When copper diselenide [Pnnm, No. 58] is calculated with PET-MAD-S 1.6 (machine-learned potential), the V/N is 19.6 Å³ per atom. In experiments on it, the volume is 19.43 Å³/atom (diffraction).